[PBEsol] Mg5ZnO6 (space group Cmmm), at 8 GPa: electron effective mass m* = 0.34 m₀
[PET-OMAD-S+D3(BJ) (machine-learned potential)] Hf2S6Zr (space group C2/m, monoclinic), +1% (001) biaxial strain: energy relative to the unstrained structure = 1.879 meV per atom, avg. in-plane stress (+ = tension) = 1.510 GPa
[MACE-MPA-0 (machine-learned potential)] ScCu2PS2 (space group I4/mmm): ΔH_f = -0.5 eV atom⁻¹
[PBEsol] Nb2O8VW (space group Cmm2, orthorhombic): atomic volume = 11 Å³ per atom
[LDA] Al2LaO6Sc (space group P4/mmm, tetragonal), at p = 10 GPa: computed min. direct gap = 2.508 eV
[r2SCAN] HfO6Pb2Sn (space group Pmm2, orthorhombic): electron effective mass m* = 0.35 m₀
[PBE+D3(BJ)] HLiO (space group Pmc2_1, orthorhombic): atomic volume = 8 Å³ per atom [measured: HLiO (P4/nmm): volume 9.08 Å³/atom (diffraction)]
[WC] KMgN2Y (space group P-4m2, tetragonal), at p = 3 GPa: computed VBM–CBM gap = 1.3 eV
[r2SCAN] CaCN2 (calcium carbodiimide) (space group R-3m, rhombohedral), (0001) in-plane biaxial strain of +1%, no out-of-plane cell relaxation: electron effective mass m* = 0.60 m₀
[PBE] Co3Ge2Nb3Si (space group P-62m, hexagonal) (remark: doubtful): net magnetization = 0.2 μ_B/atom
[PBEsol] Zr2Ni (space group I4/mcm), at 1.5 GPa: density of electronic states g(E) within roughly 0.2 eV on either side of the Fermi level = 1.012 states/eV per atom, melting temperature T_m = 1336 K [measured: Zr2Ni (I4/mcm) at ambient pressure: melting point 1200 °C]
[MACE-MPA-0+D3(BJ) (machine-learned potential)] In2SeTe (space group R3m, rhombohedral): ΔH_f = -0.4 eV atom⁻¹
[PBE] SrMgF4 (strontium magnesium tetrafluoride) (space group Cmc2_1, orthorhombic) (remark: doubtful): hole eff. mass (directional harmonic avg.) = 7.090 m₀
[r2SCAN] IrRu (space group P-6m2, hexagonal): density of electronic states g(E) within roughly 0.2 eV on either side of the Fermi level = 0.908 states/eV per atom, mean Fermi speed = 5.359 10⁵ m/s
[r²SCAN+SOC] AuCu3-type LaPb3, +2% (001) biaxial strain (remark: doubtful): mean Fermi speed = 4.331 10⁵ m/s
[PBE] Au5Sr (space group P6/mmm, hexagonal), +1.5% [0001] uniaxial strain: atomic volume = 22 Å³ per atom [measured: unstrained Au5Sr (P6/mmm): volume 21.10 Å³/atom (diffraction)]
[CHGNet 0.3.0 (machine-learned potential)] HfNbO8V2 (space group P2/m, monoclinic), +4.5% (001) biaxial strain: energy relative to the unstrained structure = 28.32 meV per atom, avg. in-plane stress (+ = tension) = 9.082 GPa
[PBE] Ge4Si3Sn (space group Amm2, orthorhombic), -1% (010) biaxial strain: energy relative to the unstrained structure = 2.053 meV per atom, avg. in-plane stress (+ = tension) = -1.397 GPa
[r2SCAN] NiRu3 (space group Pmmm, orthorhombic), at p = 7.5 GPa: density of electronic states g(E) within roughly 0.2 eV on either side of the Fermi level = 1.112 states/eV per atom, mean Fermi speed = 4.046 10⁵ m/s
[PBEsol] hcp osmium, -2% [11-20] uniaxial strain: cell parameter along the c axis = 4.330 Å, volumetric mass density = 22.96 g cm⁻³, average nearest-neighbor distance ⟨d_NN⟩ = 2.668 Å, shortest Os nearest-neighbour distance = 2.668 Å, maximum first-shell bond length around osmium = 2.726 Å, mean lateral strain ε_lat = 0.475 % [measured: unstrained Os (hcp, P63/mmc): a = 2.73, c = 4.31 Å (298 K), density 22.57 g/cm³ (293 K)]
[r²SCAN+rVV10] GeTeZr (space group P4/nmm, tetragonal), +2.4% [001] uniaxial strain (remark: without LO-TO splitting): ω_max(Γ) = 236 1/cm
[GW (G0W0 from LDA)] HfZrO4 (hafnium zirconate) (space group P-4m2, tetragonal), uniaxially strained by +2.4% along [001], zero transverse strain: computed VBM–CBM gap = 6.2 eV
[PET-MAD-S 1.6 (machine-learned potential)] AlIn2N4Sc (space group P3m1, trigonal): K_0 = 152 GPa
[PBE+U] Mn3FeF10 (space group P21/c): ΔH_f = -2.8 eV atom⁻¹
[PBEsol] AlInS3 (space group P6_3/mmc, hexagonal), uniaxially strained by +1% along [11-20], zero transverse strain: computed VBM–CBM gap = 1.0 eV
[PBE+D3(BJ)] Bi2CaMg2 (space group P-3m1, trigonal): hole eff. mass (directional harmonic avg.) = 0.102 m₀ [measured: hole mass 0.46 m_e (single crystal, density-of-states mass from room-temperature Seebeck and Hall data)]
[PBE] CdO4Sc2 (space group Fd-3m, cubic): Voigt–Reuss–Hill shear modulus = 56.61 GPa, Young's modulus (Voigt–Reuss–Hill average) = 149.6 GPa, single-crystal elastic constant C11 = 189.7 GPa, single-crystal elastic constant C12 = 115.0 GPa, single-crystal elastic constant C44 = 74.84 GPa
[r2SCAN] HfTi3Si4 (space group Pmmm), +3% biaxial strain in the (001) plane: density of electronic states g(E) within roughly 0.2 eV on either side of the Fermi level = 0.542 states/eV per atom, energy relative to the unstrained structure = 14.79 meV per atom, avg. in-plane stress (+ = tension) = 4.807 GPa
[PBE] AlGa2O6Sc (space group Cm, monoclinic): volumetric mass density = 4.540 g cm⁻³, average nearest-neighbor distance ⟨d_NN⟩ = 1.892 Å, lattice parameter along the a axis = 12.35 Å, lattice parameter b = 3.099 Å, cell parameter along the c axis = 6.093 Å, β (conventional cell) = 105.3 deg
[SevenNet-0+D3(BJ) (machine-learned potential)] HgS2SeZn2 (space group Imm2, orthorhombic): ΔH_f = -0.6 eV atom⁻¹
[PBE] SrMn2O4 (space group C2/c), +0.5% uniaxial strain along [100]: atomic volume = 13 Å³ per atom
[PBEsol] Fe3Co2Mn (space group P-3m1), +1% biaxial strain in the (0001) plane: atomic volume = 11 Å³ per atom